First-principles data

Task: estimate the DFT (r2SCAN) result for Zn2Ge2Sb3P in #5.
Answer: lattice parameter along the a axis 13.12 Å, lattice parameter b 5.972 Å, cell length c 5.929 Å, theoretical density 5.354 g/cm³, average distance from each atom to its closest neighbor 2.468 Å and conventional-cell β 116.2 degrees

Q: What does DFT (r2SCAN) give for Li2MoF6 in P312 (-1.5% biaxial strain in the (0001) plane)?
A: The lattice parameter along the a axis is 4.984 Å, the cell length c is 4.532 Å, the theoretical density is 3.811 g/cm³, the average distance from each atom to its closest neighbor is 1.978 Å, the shortest F nearest-neighbour distance is 1.965 Å and the longest F bond length in the first coordination shell is 2.054 Å.

Task: estimate the r²SCAN+D3(BJ) result for VReSe4 in Cm.
Answer: lattice parameter along the a axis 13.18 Å, lattice parameter b 3.241 Å, cell length c 5.810 Å, theoretical density 7.579 g/cm³, average distance from each atom to its closest neighbor 2.481 Å and conventional-cell β 102.4 degrees

Q: What does DFT (r2SCAN) give for WMoP2Sb2 in Cm (-1.2% biaxial strain in the (001) plane)?
A: The lattice parameter along the a axis is 11.90 Å, the lattice parameter b is 3.246 Å, the cell length c is 5.495 Å, the theoretical density is 9.160 g/cm³, the average distance from each atom to its closest neighbor is 2.495 Å and the shortest W nearest-neighbour distance is 2.477 Å.

Q: What does DFT (r2SCAN) give for Pt7Ag in #166 (at 7.5 gigapascals)?
A: The lattice parameter along the a axis is 2.754 Å, the cell length c is 55.11 Å, the theoretical density is 20.28 g/cm³, the average distance from each atom to its closest neighbor is 2.754 Å, the shortest Pt nearest-neighbour distance is 2.754 Å and the longest Pt bond length in the first coordination shell is 2.830 Å.

As measured, VLuO3 (Pnma) has a = 5.561 Å (quoted experimental value, on the paper's own axes).
Task: estimate the DFT (r2SCAN) result for VLuO3 perovskite (at 5 gigapascals).
Answer: lattice parameter along the a axis 5.613 Å, lattice parameter b 7.418 Å, cell length c 5.143 Å, theoretical density 8.496 g/cm³, average distance from each atom to its closest neighbor 2.009 Å and shortest Lu nearest-neighbour distance 2.167 Å

Q: What does DFT (PBEsol) give for Co2Fe7 in #164?
A: The lattice parameter along the a axis is 3.963 Å, the cell length c is 7.276 Å, the theoretical density is 8.537 g/cm³, the average distance from each atom to its closest neighbor is 2.416 Å, the shortest Co nearest-neighbour distance is 2.413 Å and the longest Co bond length in the first coordination shell is 2.427 Å.

Task: estimate the DFT (r2SCAN) result for NiSiP2 in #115 (-0.5% (001) biaxial strain).
Answer: lattice parameter along the a axis 3.454 Å, cell length c 5.547 Å, theoretical density 3.732 g/cm³, average distance from each atom to its closest neighbor 2.203 Å, shortest Ni nearest-neighbour distance 2.190 Å and longest Ni bond length in the first coordination shell 2.190 Å